DFT results

Compound; Space group; System; Theory; Remark; Result; measured
1T-TiSe2; P-3m1; -; PBE+D3(BJ); -; "volumetric mass density 5.569 g/cm^3; mean distance to the closest neighbouring atom 2.541 angstrom; a 3.482 angstrom; unit-cell parameter c 5.846 angstrom; average distance from the Ti site to its 6 nearest neighbors 2.541 angstrom"; density 5.26 g/cm³ (hexagonal), a = 3.536, c = 6.021 Å (powder X-ray diffraction)
monoclinic HfWMo2N4; P2/m, No. 10; under 6 GPa; PBE; -; "maximum distance from N to its first-shell neighbors 2.231 angstrom; relative change in volume ΔV/V0 -1.772 %"; -
rhombohedral ordered Ga0.2In0.8N; R3m, No. 160; -; PBE; -; E_f 0.03 eV per atom; -
hexagonal NbSiC2; P6_3mc, No. 186; -; PET-OMat-S (machine-learned potential); -; C44 50.92 GPa; -
orthorhombic MgAl2; Cmcm, No. 63; -; PBE; -; volume per atom 18.3 Å^3/atom; -
trigonal Cu2NiO2F; P-3m1, No. 164; -; r²SCAN; -; total magnetic moment per atom 0.17 Bohr magnetons per atom; -
cubic CaMgGe; F-43m, No. 216; (111) in-plane biaxial strain of -1%; HSE06@PBE; -; theoretical minimum direct band gap 1.725 eV; -
trigonal InGa3Al2N6; P3m1, No. 156; (0001) in-plane biaxial strain of +2.25%; PBE+D3; -; average electron effective mass 0.17 mₑ; -
tetragonal ordered CdS0.5Te0.5; P-4m2, No. 115; -; PET-MAD-S 1.6 (machine-learned potential); -; volume per atom 30.0 Å^3/atom; -
Ga2AlSb3; Cc; -; PET-MAD-S 1.6+D3(BJ) (machine-learned potential); -; E_f -0.21 eV per atom; -
In2GaAl3N6; P31m; +2.4% uniaxial strain along [0001]; PBE; -; "direction-averaged hole mass mh (harmonic mean) 0.437 mₑ; E_strained − E_unstrained 6.305 meV per atom; uniaxial stress (tension positive) 6.862 GPa"; -
cubic ordered Na0.75Li0.25I; P-43m, No. 215; -; MS2; -; E_f -1.39 eV per atom; -
rhombohedral In2Al3P2As3; R3m, No. 160; under 4 GPa; HSE06+D3(BJ); -; theoretical minimum direct band gap 1.907 eV; -
ZB GaAs; -; -; PBEsol+D3(BJ); -; ΔE relative to the NiAs-type structure -235.5 meV per atom; -
hexagonal TiSi2C3; P6_3mc, No. 186; -; PBEsol; without LO-TO splitting; highest optical phonon frequency at Γ 853 cm-1; -
monoclinic Na2LaYO4; C2/m, No. 12; -2% [100] uniaxial strain; PBEsol; -; "direction-averaged hole mass mh (harmonic mean) 1.429 mₑ; E_strained − E_unstrained 1.669 meV per atom; uniaxial stress (tension positive) -1.795 GPa"; -